We ran r2SCAN on Sc3Al2N5 [Immm] and found that its computed smallest valence-to-conduction band gap at the same k-point is 1.544 eV.

When AsMg2RbSe [No. 119] (-1.5% (001) biaxial strain) is calculated with PBEsol, the (001) out-of-plane strain is 0.730 %.

We ran PET-OMat-S (machine-learned potential) on ordered Mg0.5Hg0.5S [No. 115] (using the CdHgS2 cell parameters) and found that its Voigt–Reuss–Hill shear modulus is 18.43 GPa, its isotropic Young's modulus in the Voigt–Reuss–Hill (VRH) scheme is 47.85 GPa, its elastic constant C11 is 69.35 GPa, its elastic constant C12 is 18.06 GPa, its elastic constant C13 is 31.82 GPa and its elastic constant C33 is 53.33 GPa.

When ordered CuIn0.5Al0.5O2 [No. 44] (biaxially strained by -3% in the (100) plane, cell otherwise fixed) is calculated with PBEsol, the directionally averaged hole effective mass (harmonic mean) is 2.682 m₀ and the ⟨σ∥⟩ (tension positive) is -15.59 GPa.

When antifluorite Li2Te is calculated with WC, the mean atomic volume is 23 Å³/atom. Experimentally, it has a volume of 22.93 Å³/atom (diffraction).

When cubic FeLaO3 is calculated with r2SCAN, the mean density of states in a window of roughly ±0.2 eV centred on EF is 0.306 states/eV per atom, the DOS spin polarization near EF is -37.83 % and the highest spin moment of any atom is 3.613 μ_B. Measurements on FeLaO3 (orthorhombic perovskite, Pnma) find an ordered moment of 4.6 μB (for Fe).

When ordered Al0.625Ga0.375N [No. 81] (-2.4% (100) biaxial strain) is calculated with PBE+D4, the mean atomic volume is 11 Å³/atom.

When ordered In0.5Al0.5YN2 [No. 156] is calculated with PBE+D2 (remark: doubtful), the mean high-frequency relative permittivity is 6.784.

We ran PBEsol on Gd2Ru3Fe3Si4 [P2/m] (remark: doubtful) and found that its formation energy is -0.6 eV/atom.

When C15 ZrCo2 [Fd-3m] is calculated with r2SCAN, the mean atomic volume is 13 Å³/atom. Experiment gives it a volume of 13.89 Å³/atom (diffraction).

When ordered SrZr0.5Ti0.5O3 [No. 87] (at 6 GPa) is calculated with r2SCAN+rVV10, the computed electronic band gap is 3.3 eV.

We ran r2SCAN on NaCl-type BaS and found that its Poisson's ratio (Voigt–Reuss–Hill average) is 0.256, its polycrystalline longitudinal sound velocity is 4.319 km s⁻¹, its polycrystalline transverse sound velocity is 2.472 km s⁻¹ and its Debye temperature from elastic constants is 254.5 K.

When W2CoPt intermetallic [No. 25] (at 2 GPa) is calculated with EAM (force field), the mean atomic volume is 15 Å³/atom.

We ran PBEsol on a nanosheet of S2Sb2SnTe2 (strained +1% along both in-plane axes) (remark: without LO-TO splitting) and found that its highest optical phonon frequency at Γ is 235 cm-1.

We ran PBE on ordered Sc0.5Al0.25Ga0.25N [No. 2] (80% unlike-species pairs, P-1 ordering) and found that its mean atomic volume is 10 Å³/atom.

We ran PBEsol on Ca3In [Fm-3m] (+2% biaxial strain in the (001) plane) and found that its mean atomic volume is 32 Å³/atom.

We ran PBEsol on titanium niobium nitride (Ti3Nb2N5) [No. 166] and found that its elastic constant C33 is 488.6 GPa and its elastic constant C44 is 221.2 GPa.

We ran PET-MAD-S 1.6 (machine-learned potential) on a sheet of Sc2Te3 (+2% uniaxial strain along a shortest lattice vector, other dimensions held) (remark: without LO-TO splitting) and found that its highest optical phonon frequency at Γ is 245 cm-1.

When FeCo9 [P-6m2] is calculated with PBE, the mean density of states in a window of roughly ±0.2 eV centred on EF is 0.950 states/eV per atom, the DOS spin polarization near EF is -62.99 % and the highest spin moment of any atom is 2.389 μ_B.

We ran WC on Na3Cd intermetallic [No. 225] and found that its mean atomic volume is 29 Å³/atom.

We ran MACE-MPA-0 (machine-learned potential) on ordered Mg0.25Zn0.75O [No. 115] (ε = +4.5% along [110], all other strain components zero) and found that its total energy per atom referenced to zero strain is 11.67 meV atom⁻¹ and its applied uniaxial stress (σ > 0 for tension) is 6.534 GPa.

When RuFe intermetallic [No. 65] is calculated with PBE, the maximum distance from Fe to its first-shell neighbors is 3.043 Å.

When ZrSnS2Se2 [P3m1] (+1% uniaxial strain along [1-100]) is calculated with PBE+D3(BJ), the mean atomic volume is 24 Å³/atom.

We ran PBEsol on ordered Ba0.5Ca0.5Hf0.5Zr0.5O3 [No. 47] (at 9 GPa) and found that its computed electronic band gap is 3.4 eV.